First-principles data

With DFT-PBEsol, we obtain for 3C-SiC in F-43m a cell volume per atom of 10.4 Å³ per atom. Experiment gives it a volume of 10.35 Å³/atom (diffraction).

Calculations on MgSiSb2 in Pna21 with DFT-PBE yield a conduction-band effective mass of 0.08 m₀.

Calculations on CsRbCl2 in P4/mmm (biaxially strained by +2% in the (001) plane) with DFT-PBE yield a cell volume per atom of 35.8 Å³ per atom.

With PBEsol+D4, we obtain for Zn3In2Te6 in P3m1 a cell volume per atom of 29.7 Å³ per atom.

With DFT-r2SCAN, we obtain for SnGeSiS6 in Cc a cell volume per atom of 24.6 Å³ per atom.

Calculations on Sn2GeSeTe2 in P3m1 (biaxially strained by -0.5% in the (0001) plane) with DFT-PBEsol yield an a of 4.241 Å, a lattice parameter c of 10.69 Å, a volumetric mass density of 6.422 g cm⁻³, a ⟨dNN⟩ of 2.924 Å, a shortest Te–neighbor distance in the first coordination shell of 2.876 Å and a longest Te bond length in the first coordination shell of 3.228 Å.

Calculations on NaNi2P2O8 in P21/c with PBE+U yield a formation energy per atom of -2.15 eV per atom.

Calculations on SrCaHfNbO6 in I-4 with DFT-PBEsol yield a cell volume per atom of 12.8 Å³ per atom.

With PBE+U, we obtain for Gd4IrSn in F-43m a largest on-site spin moment of 7.090 μ_B.

With DFT-PBE, we obtain for PtNiGe2 in Pmn21 (shear strain of +1.8% between the [010] and [001] directions) a DOS within ~0.2 eV of EF of 0.300 states/eV per atom.

Calculations on Li2O in Fm-3m (P = 1.5 GPa) with DFT-r2SCAN yield a calculated energy band gap of 5.76 eV. Experiment gives Li2O (Fm-3m) at ambient pressure a band gap of 8.0 eV (single crystal).

Calculations on Mg2PtAg in P4/mmm (+5.4% shear strain between [100] and [001]) with TPSS yield a calculated energy band gap of 0.00 eV.

With DFT-PBEsol, we obtain for a two-dimensional crystal of BiSbTe3 (biaxially strained in plane by -0.5%) a VBM depth below vacuum of 5.12 eV.

With DFT-PBE, we obtain for Li2BiNbO6 in R-3 a bulk modulus K of 119 GPa.

Calculations on NiPdGe2 in Pmn21 (biaxially strained by -1.5% in the (001) plane) with DFT-r2SCAN yield a longest Ni bond length in the first coordination shell of 2.933 Å and an out-of-plane strain ε⊥ for the (001) orientation of 1.709 %.

With DFT (LDA), we obtain for a two-dimensional crystal of InGa5Te6 (biaxially strained in plane by +2.4%) a conduction-band effective mass of 0.21 m₀.

With MACE-MPA-0 (machine-learned potential), we obtain for delafossite CuInO2 in R-3m a cell volume per atom of 14.4 Å³ per atom. Experiment gives it a volume of 13.60 Å³/atom (diffraction).

Calculations on Zr2SiN4 in Pm with DFT-PBE (remark: doubtful) yield a mh* (harmonic average over directions) of 2.088 m₀.

Calculations on AuInSe2 in P3m1 with MACE-MPA-0 (machine-learned potential) yield a single-crystal elastic constant C44 of 0.66 GPa and a Poisson's ratio from the Hill-averaged bulk and shear moduli of 0.428.

Calculations on La2Ag2ZnSn in Pc with PET-OMat-S (machine-learned potential) yield a bulk modulus K of 54 GPa.

Calculations on PdMoSe4 in P2/m (constrained to the PtMoSe4 lattice) with DFT-r2SCAN yield a DOS within ~0.2 eV of EF of 0.602 states/eV per atom.

Calculations on Cd4Zn4STe7 in Cm (biaxially strained by +1% in the (100) plane) with Stillinger-Weber (force field) yield a cell volume per atom of 30.1 Å³ per atom.

Calculations on BeTeO4 in I-4 (shear strain of +1.8% between the [100] and [001] directions) with HSE06@PBE yield a calculated smallest direct gap of 4.928 eV.

With GW (G0W0@PBE), we obtain for SnSi3C4 in P-43m (+1.6% strain along [111], no Poisson relaxation) a calculated energy band gap of 2.34 eV.

Calculations on 2H-WSe2 in P63/mmc (-1.6% biaxial strain in the (0001) plane) with PBE+D3(BJ) yield a cell volume per atom of 19.4 Å³ per atom. In experiments on unstrained WSe2 (P63/mmc), the volume is 20.26 Å³/atom (diffraction).

With DFT-r2SCAN, we obtain for RhPtAl2 in P4/mmm a formation energy per atom of -1.08 eV per atom.

Calculations on PbMn5SeTe5 in P3m1 with DFT-PBE yield a volumetric mass density of 5.010 g cm⁻³, a ⟨dNN⟩ of 2.733 Å, an a of 4.466 Å, a lattice parameter c of 23.01 Å and a ⟨d⟩ from the Mn site to its 4 NNs of 2.722 Å.

With rev-vdW-DF2, we obtain for Zn3GeO4 in R3m a cell volume per atom of 12.6 Å³ per atom.

With DFT-PBE, we obtain for LaNi2P2 in I4/mmm (+2% uniaxial strain along [110]) a calculated energy band gap of 0.00 eV. Experiment gives unstrained LaNi2P2 (I4/mmm) a band gap of 0 eV (metallic, no gap).

Calculations on Ni8Ge3Si in Imm2 (P = 12 GPa) with DFT-PBEsol yield a cell volume per atom of 10.7 Å³ per atom.

With AM05, we obtain for La2YAl3O9 in P-3m1 a conduction-band effective mass of 0.51 m₀.

Calculations on RuNbO4 in Cmmm (+3.6% uniaxial deformation along [100]) with MACE-MPA-0 (machine-learned potential) yield a strain-induced change in total energy of 11.34 meV atom⁻¹ and a σ_uniaxial (tensile > 0) of 8.632 GPa.